First-principles data

In experiments on GaP (zincblende, F-43m), the static permittivity is 11.1 (298 K). Calculations on wurtzite GaP (P63mc) with DFT-PBEsol (remark: doubtful) yield a static dielectric constant of 12.3.

Calculations on Ti2AlCuO6 (R3) (under biaxial strain of -2.25% in the (0001) plane) with r2SCAN+D3(BJ)-ATM (remark: doubtful) yield a static dielectric constant of 23.9.

Measurements on NaI (Fm-3m) find a static permittivity of 7.28 (293 K). Calculations on NaI (Fm-3m) with PBE+D3(BJ) yield a static dielectric constant of 6.8.

With PBE+D3(BJ), we obtain for ordered MoS1.5Se0.5 (P3m1) (uniaxial strain ε = -0.5% along [11-20]) a static dielectric constant of 13.5.

Calculations on ordered Ga0.75Al0.25N (P3m1) (-2.25% axial strain along [0001] at fixed cross-section) with DFT-PBE yield a static dielectric constant of 9.9.

With DFT (LDA), we obtain for InScY2N4 (R-3m) a static dielectric constant of 51.1.

Calculations on ordered Sn0.75Si0.25C (Amm2) (Imm2 site ordering) with DFT-PBE (remark: doubtful) yield a static dielectric constant of 13.5.

As measured, unstrained TiCaO3 (Pnma) has a static permittivity of 175. Calculations on TiCaO3 (P4mm) (at the lattice parameters of SrTiO3) with r2SCAN+D3(BJ)-ATM yield a static dielectric constant of 459.9.

Calculations on Li2TaSbO6 (R3) with DFT-PBEsol yield a static dielectric constant of 23.3.

With DFT-PBEsol, we obtain for Al3P2As (Imm2) (-1% uniaxial strain along [001]) a static dielectric constant of 10.9.

When unstrained BaF2 (fluorite, Fm-3m) is measured, the static permittivity is 7.33 (single crystal, at 1 MHz). With DFT-PBE, we obtain for cubic BaF2 (+1.6% axial strain along [111] at fixed cross-section) a static dielectric constant of 9.5.

Calculations on BiCsF6 (R-3) (under biaxial strain of +0.5% in the (0001) plane) with DFT-PBE yield a static dielectric constant of 6.0.

Calculations on NbCsO3 (Amm2) with DFT-PBE yield a static dielectric constant of 7.8.

When SiC (P63mc) is measured, the static permittivity is 10.2 (4H). Calculations on 4H-SiC (P6_3mc) with DFT (LDA) yield a static dielectric constant of 10.5.

Calculations on LiInO2 (I41/amd) with DFT-PBEsol yield a static dielectric constant of 23.2.

With DFT-PBE, we obtain for MgSrH4 (Cmc2_1) (under an applied pressure of 6 GPa) a static dielectric constant of 11.9.

In experiments on BiSbO4 (C2/c), the static permittivity is 20.1 (powder, dielectric measurement at 1 MHz). With DFT-PBE, we obtain for BiSbO4 (Cmmm) a static dielectric constant of 23.7.

In the lab, unstrained TiPbO3 (perovskite, P4mm) shows a static permittivity of 200 (approximate value). Calculations on tetragonal TiPbO3 (P4mm) (uniaxial strain ε = -2.25% along [001]) with DFT-PBE yield a static dielectric constant of 36.4.

Experiment gives unstrained ZrO2 (phase not stated) a static permittivity of 25. Calculations on anatase-type ZrO2 (under biaxial strain of +2% in the (001) plane) with DFT-r2SCAN yield a static dielectric constant of 17.5.

Experiment gives unstrained MgTe (β, wurtzite, P63mc) a static permittivity of 6.1. With DFT-PBE, we obtain for wurtzite MgTe (P6_3mc) (under biaxial strain of +0.8% in the (11-20) plane) a static dielectric constant of 8.1.

As measured, SnO2 (P42/mnm) has a static permittivity of 9 (ceramic). Calculations on SnO2 (P3_221) with DFT-PBEsol yield a static dielectric constant of 8.5.

With DFT-PBEsol, we obtain for In2Li2SeS3 (C2) a static dielectric constant of 8.4.

Experiment gives unstrained AlN (hexagonal, P63mc) a static permittivity of 8.5. With DFT-r2SCAN, we obtain for wurtzite AlN (P63mc) (+3% biaxial strain in the (0001) plane) a static dielectric constant of 8.8.

Calculations on MgH2 (Pnma) with DFT-PBEsol yield a static dielectric constant of 23.1.

As measured, unstrained CeO2 (cubic, Fm-3m) has a static permittivity of 26. With DFT-PBEsol, we obtain for cubic CeO2 (under biaxial strain of +2% in the (111) plane) a static dielectric constant of 29.8.

With DFT-PBE, we obtain for RbCsClI (R3m) (at the lattice parameters of CsKClI) a static dielectric constant of 5.4.

With DFT-PBE, we obtain for Sc2InN3 (Immm) a static dielectric constant of 50.1.

When Ba0.5Sr0.5TiO3 (alloy, Pm-3m) is measured, the static permittivity is 1164 (dielectric measurement at 1 kHz). Calculations on Ti2SrBaO6 (Cm) with DFT-PBEsol (remark: doubtful) yield a static dielectric constant of 125.4.

Calculations on Rb2SiF6 (Fm-3m) (uniaxial strain ε = -1% along [111]) with DFT-PBEsol yield a static dielectric constant of 5.4.

Experimentally, unstrained LiF (Fm-3m) has a static permittivity of 9.27 (298 K, static field). Calculations on LiF (Fm-3m) (+1% biaxial strain in the (001) plane) with RPBE+D3 yield a static dielectric constant of 13.6.

With DFT-PBE, we obtain for ordered Sc0.5Al0.5N (P3m1) (under an applied pressure of 8 GPa) a static dielectric constant of 11.3.

Calculations on ordered Sc0.5In0.5N (P-3m1) with DFT-PBE (remark: doubtful) yield a static dielectric constant of 48.0.